Computed values

With vdW-DF-cx, we obtain for Zn2CdAl2 (space group I4/mmm) an average DOS within approximately ±0.2 eV of the Fermi level of 0.362 states/eV per atom.

Calculations on Ag2HfAs2 (space group P-3m1) with DFT-PBEsol yield an average DOS within approximately ±0.2 eV of the Fermi level of 0.148 states/eV per atom.

Calculations on Zr2Ru3IrSi3 (space group Amm2) with DFT-HSE06 yield an average DOS within approximately ±0.2 eV of the Fermi level of 0.316 states/eV per atom.

With MS2, we obtain for Zr2TiAu (space group P4/mmm) ((100) biaxial strain, ε_∥ = +1.6%, ε_⊥ = 0) an average DOS within approximately ±0.2 eV of the Fermi level of 0.903 states/eV per atom and an average Fermi velocity of 2.414 10⁵ m/s.

Calculations on TiAl7 (space group Fm-3m) with rSCAN yield an average DOS within approximately ±0.2 eV of the Fermi level of 0.615 states/eV per atom.

Calculations on Au5Sn (space group R32) with vdW-DF-cx yield an average DOS within approximately ±0.2 eV of the Fermi level of 0.273 states/eV per atom.

With LDA (VWN), we obtain for Fe5Al3 (space group Im-3m) an average DOS within approximately ±0.2 eV of the Fermi level of 1.352 states/eV per atom, a spin polarization ratio near the Fermi energy of -36.64 % and a maximum site-projected spin moment of 2.320 μB.

With DFT-PBEsol, we obtain for HfTiZnIn (space group P4mm) (+2.4% biaxial strain in the (001) plane) an average DOS within approximately ±0.2 eV of the Fermi level of 0.971 states/eV per atom, an average Fermi velocity of 2.449 10⁵ m/s, a strain energy of 6.611 meV per atom and a mean in-plane stress (negative in compression) of 1.716 GPa.

Calculations on Sc3Ru2Al (space group P4/mmm) with DFT-r2SCAN yield an average DOS within approximately ±0.2 eV of the Fermi level of 0.468 states/eV per atom, a Drude ħω_p (rms average over x, y and z) of 5.048 eV, an unscreened plasma energy in the basal plane of 5.544 eV, a Drude plasma frequency for light polarized along c of 3.869 eV, a product of resistivity and electron mean free path, averaged over directions of 12.00 10⁻¹⁶ Ω m² and a (ρλ)_ab of 10.04 10⁻¹⁶ Ω m².

With DFT-r2SCAN, we obtain for CrB4 (space group Immm) (+1.6% uniaxial strain along [100], other dimensions held) an average DOS within approximately ±0.2 eV of the Fermi level of 0.120 states/eV per atom, a strain energy of 2.899 meV per atom and an axial stress under uniaxial loading (tensile positive) of 7.714 GPa.

With r²SCAN+SOC, we obtain for Sc3Pd2Ni (space group P4/mmm) (-1% uniaxial strain along [110]) an average DOS within approximately ±0.2 eV of the Fermi level of 0.582 states/eV per atom, a strain energy of 0.526 meV per atom and an axial stress under uniaxial loading (tensile positive) of -1.179 GPa.

Calculations on Au2Zn (space group Cmc21) with r²SCAN+SOC yield an average DOS within approximately ±0.2 eV of the Fermi level of 0.270 states/eV per atom.

As measured, Al (Fm-3m) has a plasma energy of 14.8 eV and a product of resistivity and mean free path of 7.6 10⁻¹⁶ Ω m² (single crystal, by Fuchs' model, residual resistivity against thickness). Calculations on Al (space group Fm-3m) with DFT-r2SCAN yield an average DOS within approximately ±0.2 eV of the Fermi level of 0.351 states/eV per atom, an average Fermi velocity of 15.38 10⁵ m/s, a Drude ħω_p (rms average over x, y and z) of 12.35 eV and a product of resistivity and electron mean free path, averaged over directions of 5.359 10⁻¹⁶ Ω m².

With DFT-PBEsol, we obtain for Ti2PdCu (space group P4/mmm) an average DOS within approximately ±0.2 eV of the Fermi level of 1.331 states/eV per atom and an average Fermi velocity of 2.598 10⁵ m/s.

With DFT-HSE06, we obtain for MnFe7 (space group Fm-3m) an average DOS within approximately ±0.2 eV of the Fermi level of 0.489 states/eV per atom, a spin polarization ratio near the Fermi energy of -48.67 % and a maximum site-projected spin moment of 3.969 μB.

With DFT-r2SCAN, we obtain for Ba2CoGa (space group R3m) (at the lattice parameters of Ba2PtGa) an average DOS within approximately ±0.2 eV of the Fermi level of 1.148 states/eV per atom.

Calculations on GaInBi2 (space group R3m) with N12-SX yield an average DOS within approximately ±0.2 eV of the Fermi level of 0.051 states/eV per atom.

With r²SCAN+SOC, we obtain for Si5CGe4 (space group R3m) (-2% strain applied along the [0001] axis) an average DOS within approximately ±0.2 eV of the Fermi level of 0.050 states/eV per atom.

Calculations on NbCd3 (space group Pm-3m) with SCAN yield an average DOS within approximately ±0.2 eV of the Fermi level of 0.406 states/eV per atom and an average Fermi velocity of 4.968 10⁵ m/s.

Calculations on Ta4W (space group I4/m) with DFT-r2SCAN yield an average DOS within approximately ±0.2 eV of the Fermi level of 0.998 states/eV per atom.

With DFT-r2SCAN, we obtain for D03 Ta3W an average DOS within approximately ±0.2 eV of the Fermi level of 0.995 states/eV per atom, an average Fermi velocity of 6.442 10⁵ m/s, a Drude ħω_p (rms average over x, y and z) of 8.371 eV and a product of resistivity and electron mean free path, averaged over directions of 5.069 10⁻¹⁶ Ω m².

Calculations on Nb3Au (space group P4/mmm) with DFT-r2SCAN yield an average DOS within approximately ±0.2 eV of the Fermi level of 0.882 states/eV per atom, an average Fermi velocity of 3.898 10⁵ m/s, an isotropic shear modulus μ (Hill approximation) of 50.60 GPa, a Hill-averaged Young's modulus of 139.0 GPa, an elastic stiffness c11 of 261.1 GPa and an elastic stiffness c12 of 156.1 GPa.

Calculations on VNi2Si2 (space group I4/mmm) with DFT-HSE06 yield an average DOS within approximately ±0.2 eV of the Fermi level of 0.248 states/eV per atom, a spin polarization ratio near the Fermi energy of -33.82 %, an elastic stiffness c11 of 133.2 GPa, an elastic stiffness c12 of 212.6 GPa, an elastic stiffness c13 of 139.7 GPa and an elastic stiffness c33 of 343.9 GPa.

With rSCAN, we obtain for NbGeAs (space group P4/nmm) an average DOS within approximately ±0.2 eV of the Fermi level of 0.280 states/eV per atom.